PBEsol run on BaSrAuAs [F-43m, No. 216] finished: atomic volume = 28.4 Å^3/atom
CAM-B3LYP run on ordered Zn0.5Hg0.5S [I-42d, No. 122] finished: atomic volume = 22.9 Å^3/atom
PBEsol run on Na2PbCl4 [Cmmm, No. 65] finished: atomic volume = 27.1 Å^3/atom
SCAN+rVV10 run on CsN3 [R-3m] finished: electron effective mass m* = 0.80 mₑ
HSE06 run on ScCu5 [F-43m, No. 216] finished: lowest zone-center optical phonon frequency (negative if imaginary) = 84.70 1/cm
r²SCAN run on Nb4AlGeC2 [P-6m2, No. 187] finished: formation energy from the elements = -0.61 eV/atom
PBEsol run on Ga3Al2Bi4Sb [P1, No. 1] finished: DOS near E_F (about ±0.4 eV) = 0.066 states/eV per atom, maximum phonon frequency at Γ (simulation cell) = 287.1 1/cm, formation energy referenced to the C2 phases of Ga3Al2Sb5 and Ga3Al2Bi5 = 3.752 meV atom⁻¹
r²SCAN run on TiNbMoAl [P4mm, No. 99], strained +1.8% in shear between [001] and [110] finished: average nearest-neighbor distance ⟨d_NN⟩ = 2.721 Å, d_min(Al–first shell) = 2.789 Å, longest Al bond length in the first coordination shell = 3.268 Å
r²SCAN run on Nb3TiCN2 [Immm, No. 71] finished: DOS near E_F (about ±0.2 eV) = 0.486 states/eV per atom
HSE06 run on HfW2O8 [C2/m, No. 12] finished: calculated direct band gap = 5.135 eV
HSE06 run on alpha-Sn, -0.5% biaxial strain parallel to (110) finished: calculated band gap E_g = 0.00 eV; vs observed: unstrained Sn (Fd-3m): band gap 0 eV (at an unstated temperature)
PET-OMAD-S (machine-learned potential) run on ordered In0.2Ga0.8Sb [R3m, No. 160], pressurized to 3 GPa (remark: without LO-TO splitting) finished: top zone-centre optical mode = 229 1/cm
rev-vdW-DF2 run on In3TePS [P3m1] finished: atomic volume = 24.3 Å^3/atom
PET-MAD-S 1.6 (machine-learned potential) run on Ba2Ca2Ag4As3P [Cm, No. 8] finished: B_0 = 55 GPa
PBEsol run on ordered Hf0.5Ti0.5O2 [I4_1/amd, No. 141] finished: maximum phonon frequency at Γ (simulation cell) = 915.6 1/cm
LAK run on Cs2KIrBr6 [Fm-3m, No. 225] finished: formation energy from the elements = -1.56 eV/atom
PBEsol run on kiddcreekite Cu6SnWS8 finished: maximum phonon frequency at Γ (simulation cell) = 435.5 1/cm, polycrystalline Poisson's ratio ν (Hill average) = 0.333, polycrystalline longitudinal sound velocity = 4.438 km/s, speed of sound (shear waves, polycrystal) = 2.219 km/s, Θ_D (elastic) = 276.7 K
vdW-DF2 run on Ta3CN2 [Amm2, No. 38] finished: DOS near E_F (about ±0.2 eV) = 0.236 states/eV per atom
r²SCAN run on YSH [P63/mmc], on the lattice of YSeH finished: calculated band gap E_g = 2.63 eV
HSE06 run on Cu2TiTe3 [Imm2, No. 44] (remark: doubtful) finished: electron effective mass m* = 0.63 mₑ
PBEsol run on HfNi2Si2 [Fmmm] finished: DOS near E_F (about ±0.4 eV) = 0.552 states/eV per atom, VRH shear modulus G = 86.19 GPa, Young's modulus E in the Hill approximation = 224.9 GPa, maximum phonon frequency at Γ (simulation cell) = 521.6 1/cm, polycrystalline Poisson's ratio ν (Hill average) = 0.304, polycrystalline longitudinal sound velocity = 5.888 km/s
HSE06 run on ZrNbTa2Ge2 [P4mm, No. 99] finished: formation energy from the elements = -0.59 eV/atom
HSE06 run on ordered Al0.75Ga0.25N [Cm, No. 8] (remark: doubtful: it includes the strain energy of another functional's geometry) finished: formation energy referenced to the P63mc phases of AlN and GaN = 5.056 meV atom⁻¹
MACE-MPA-0+D3(BJ) (machine-learned potential) run on TiSi2C3 [I-4m2, No. 119] finished: VRH shear modulus G = 71.64 GPa, Young's modulus E in the Hill approximation = 190.2 GPa, second-order elastic constant C11 = 332.4 GPa, second-order elastic constant C12 = 58.77 GPa, second-order elastic constant C13 = 155.2 GPa, second-order elastic constant C33 = 248.8 GPa